Calculated properties

[r²SCAN] D022 NbPd₃, +1.2% biaxial strain in the (100) plane: atomic volume = 15.4 Å3/atom [observed: unstrained NbPd3 (I4/mmm): volume 15.01 Å³/atom (diffraction)]
[PET-OMAD-S (machine-learned potential)] Cd2 S1 Se1 in R3̄m, #166: atomic volume = 21.0 Å3/atom
[Tersoff (force field)] ZnO in F-43m, -3% uniaxial strain along [111]: atomic volume = 11.7 Å3/atom [observed: unstrained ZnO (P63mc): volume 11.90 Å³/atom (298 K, diffraction)]
[MACE-MPA-0+D3(BJ) (machine-learned potential)] Mo4 S3 Se5 in P3m1, #156: atomic volume = 19.3 Å3/atom
[LDA] CsAlSiO4 in Pna21: atomic volume = 15.3 Å3/atom [observed: volume 16.22 Å³/atom (diffraction)]
[PET-OMAD-S (machine-learned potential)] hafnium nitride (HfN) in P6₃/mmc, #194, at 5 GPa: atomic volume = 11.1 Å3/atom [observed: HfN (Fm-3m) at ambient pressure: volume 11.53 Å³/atom (diffraction)]
[GGA-PBEsol] rubidium hexafluoronickelate(IV) (Rb₂NiF₆) in Fm3̄m, #225, +2% biaxial strain in the (001) plane: atomic volume = 16.8 Å3/atom [observed: unstrained Rb2NiF6 (Fm-3m): volume 16.83 Å³/atom (diffraction)]
[GGA-PBEsol] lead hafnate (PbHfO₃) in I4/m, #87, +2% biaxial strain in the (001) plane: atomic volume = 17.1 Å3/atom [observed: unstrained PbHfO3 (Pbam): volume 14.10 Å³/atom (100 K, diffraction)]
[PET-OMat-S (machine-learned potential)] Hf2 Nb1 O8 V1 in Cmm2, #35: atomic volume = 12.2 Å3/atom
[PET-OMat-S (machine-learned potential)] C1 N1 Nb1 Ti1 in R3m, #160: atomic volume = 10.6 Å3/atom
[GGA-PBEsol] Ge1 Nb1 Si1 V1 in Pmm2, #25, at 10 GPa: atomic volume = 14.1 Å3/atom
[GGA-PBEsol] Cu1 O4 Zn3 in P3m1, #156: atomic volume = 11.7 Å3/atom